ZnSnO2 (Imma); LDA; mean electron effective mass 0.23 m_e
loellingite iron diarsenide; PET-OMat-S (machine-learned potential); lowest optical phonon at the zone centre (negative if imaginary) 123.2 cm⁻¹
Pt (platinum), -1.2% equibiaxial strain in (111); PBE (remark: doubtful: it includes the strain energy of another functional's geometry); energy relative to the unstrained cell 18.02 meV/atom
Co2AgCu2 (R-3m); PBE; formation energy 0.16 eV/atom
rutile (titania); PBE; bulk modulus 207 GPa; vs measured: bulk modulus 211 GPa (rutile)
CrVS₄ (No. 187), +6.75% shear, axes [112̄0] and [0001]; LDA; density of states within about 0.2 eV of the Fermi level 0.506 states/eV per atom; largest spin moment on one atom 0.000 μB
ScNbC₂ (No. 123); PBEsol (remark: without LO-TO splitting); highest zone-center phonon frequency 618 cm-1
FeSi-type ruthenium monosilicide; PBEsol; theoretical smallest direct gap 0.319 eV; vs measured: band gap 0.26 eV (electrical transport)